Q: What does MACE-MPA-0 (machine-learned potential) give for CoMg2Zn2O5 in #44?
A: The B0 is 156 GPa.

Task: estimate the SevenNet-l3i5 (machine-learned potential) result for Sr3Ca5 in #139.
Answer: B0 14 GPa

Q: What does SevenNet-l3i5 (machine-learned potential) give for Ba3Zr2Nb2O12 in R-3m?
A: The B0 is 159 GPa.

Task: estimate the PBE result for Ga2Al2Sb3As in #6.
Answer: B0 50 GPa

Q: What does PET-MAD-S 1.6 (machine-learned potential) give for Al4SbAs3 in #215?
A: The B0 is 62 GPa.

Task: estimate the PET-MAD-S 1.6 (machine-learned potential) result for Ca3LaSn2 in #164.
Answer: B0 42 GPa

Q: What does PBEsol give for ferroelectric LiTaO3?
A: The B0 is 134 GPa.
Experiment gives it a bulk modulus of 126.36 GPa (trigonal, 298 K, Hill average of measured adiabatic single-crystal elastic constants).

Q: What does optB88-vdW give for rock-salt ZnO?
A: The B0 is 205 GPa.
In the lab, it shows a bulk modulus of 202.5 GPa (powder, 300 K, high-pressure X-ray diffraction).